rMS-RPBEl predicts that hexagonal diamond silicon (No. 194) (under biaxial strain of +0.75% in the (0001) plane) has a calculated band gap of 0.74 eV. Experiment gives unstrained Si (4H, P63/mmc) an optical gap of 1.2 eV (single crystal). MACE-MPA-0 (machine-learned potential) gives BaLaAgS3 (Cmcm) (-3% uniaxial strain along [001]) an elastic strain energy of 5.086 meV/atom and a uniaxial tensile stress (negative in compression) of -2.056 GPa. DFT-PBEsol gives rhombohedral Au1 H2 Li1 (No. 166) an E_form of -0.27 eV per atom. DFT-PBEsol predicts that rhombohedral Mg1 Mn2 O7 Zn4 (No. 160) (lattice fixed to that of MgCd2Zn4O7) has a density of states within about 0.4 eV of the Fermi energy of 0.101 states/eV per atom, a spin polarization ratio near the Fermi energy of 78.37 % and a largest on-site spin moment of 4.066 Bohr magnetons. SCAN predicts that trigonal Ba1 Br6 Cs1 Sb1 (No. 149) (remark: doubtful: it includes the strain energy of another functional's geometry) has an E_form of -1.68 eV per atom. PET-OMat-S (machine-learned potential) gives tetragonal Au1 Cu1 In4 (No. 97) a shear modulus (VRH average) of 4.40 GPa, a Hill-averaged Young's modulus of 12.90 GPa, a single-crystal elastic constant C11 of 75.03 GPa, a single-crystal elastic constant C12 of 47.80 GPa, a single-crystal elastic constant C13 of 57.99 GPa and a single-crystal elastic constant C33 of 79.41 GPa. DFT-HSE06 predicts that rhombohedral C2 Ge1 Pb5 (No. 160) has a volume per atom of 25.1 Å³/atom. r2SCAN+rVV10 gives monoclinic Ge2 Si1 Sn1 (No. 12) a volume per atom of 24.6 Å³/atom. DFT-PBEsol predicts that ThSi2-type yttrium disilicide (No. 141) (-1.5% strain applied along the [100] axis) has a volume per atom of 18.7 Å³/atom. As measured, unstrained YSi2 (P6/mmm) has a volume of 17.53 Å³/atom (diffraction). r2SCAN50 gives La3YS6 (P3m1) (-1% biaxial strain in the (11-20) plane) a calculated band gap of 5.47 eV. DFT-r2SCAN gives Pt3STe3Se2 (R3) a density of states within about 0.4 eV of the Fermi energy of 0.296 states/eV per atom. DFT (LDA) predicts that hexagonal K2 S1 Se1 (No. 186) (under biaxial strain of +3% in the (0001) plane) has a volume per atom of 29.7 Å³/atom. DFT (LDA) gives orthorhombic Ba3 O4 Sr1 (No. 65) (remark: doubtful: it includes the strain energy of another functional's geometry) an E_form of -2.92 eV per atom. DFT-HSE06 gives monoclinic Al2 Ga2 P3 Sb1 (No. 5) (under 6 GPa) (remark: without LO-TO splitting) a top zone-centre optical mode of 481 cm-1. DFT-r2SCAN gives SnV3CGe3 (P3m1) (on the lattice of SnSi3CGe3) a lowest ω_opt(Γ) (< 0 if imaginary) of -54.01 cm-1. MVS predicts that orthorhombic Ag3 Mo2 Pt3 (No. 38) has a density of states within about 0.2 eV of the Fermi energy of 1.078 states/eV per atom. SCAN predicts that PdTeSe (P3m1) has a density of states within about 0.2 eV of the Fermi energy of 0.411 states/eV per atom and a mean carrier speed at the Fermi energy of 6.261 10⁵ m/s. PET-OMAD-S (machine-learned potential) predicts that W3Mo3Al2 (R32) has an E_form of -0.14 eV per atom. HSEsol predicts that SnZrCl6 (R-3) has a calculated minimum direct band gap of 3.165 eV, a shear modulus (VRH average) of 10.11 GPa, a Hill-averaged Young's modulus of 24.93 GPa, a single-crystal elastic constant C11 of 27.06 GPa, a single-crystal elastic constant C12 of 4.47 GPa and a single-crystal elastic constant C13 of 12.26 GPa. optB88-vdW gives cubic Ag1 Pt1 W6 (No. 200) an E_form of 0.27 eV per atom. DD-RSH-CAM predicts that hexagonal As1 Be2 K2 P1 (No. 187) has a calculated band gap of 1.91 eV. DFT-r2SCAN predicts that tetragonal S1 Se1 Zn2 (No. 115) (under biaxial strain of +1.6% in the (001) plane) has an a of 3.973 Å, a unit-cell edge length c of 10.83 Å, a calculated density of 4.699 g/cm³, a mean nearest-neighbor separation of 2.394 Å, a shortest center-to-vertex distance in the S coordination polyhedron of 2.362 Å and a maximum distance from S to its first-shell neighbors of 2.363 Å. DFT-PBEsol predicts that rhombohedral S1 Se4 Zn5 (No. 160) (under biaxial strain of -2.4% in the (11-20) plane) (remark: doubtful) has a static dielectric constant κ of 9.8. r2SCAN+rVV10 predicts that rhombohedral graphite (C) (R-3m) (+1% uniaxial strain along [11-20]) has a lowest ω_opt(Γ) (< 0 if imaginary) of 881.8 cm-1. DFT-PBEsol predicts that trigonal C3 N3 Nb1 Ti5 (No. 156) has a volume per atom of 9.8 Å³/atom. PET-MAD-S 1.6 (machine-learned potential) predicts that rhombohedral Ga1 In4 N1 Sb4 (No. 160) has a lowest ω_opt(Γ) (< 0 if imaginary) of 14.92 cm-1. BEEF-vdW gives trigonal Nb1 S8 Sn3 (No. 164) an E_form of -0.54 eV per atom. DFT-r2SCAN predicts that tetragonal Li6 S2 Se1 (No. 139) has a volume per atom of 16.1 Å³/atom. r2SCAN+SOC predicts that rhombohedral Al1 Ga3 In1 Sb5 (No. 160) (under biaxial strain of +1% in the (0001) plane) has a volume per atom of 30.7 Å³/atom. PET-MAD-S 1.6 (machine-learned potential) predicts that monoclinic Ge3 In4 P4 Si1 (No. 8) (remark: without LO-TO splitting) has a top zone-centre optical mode of 369 cm-1. DFT-PBEsol gives MgPtAgIn (F-43m) (on the lattice of MgPtCuIn) (remark: without LO-TO splitting) a top zone-centre optical mode of 272 cm-1. PET-MAD-S 1.6 (machine-learned potential) predicts that orthorhombic lanthanum indate (-2.25% strain applied along the [100] axis) has a volume per atom of 13.9 Å³/atom. Experimentally, unstrained LaInO3 (Pnma) has a volume of 13.97 Å³/atom (295 K, diffraction).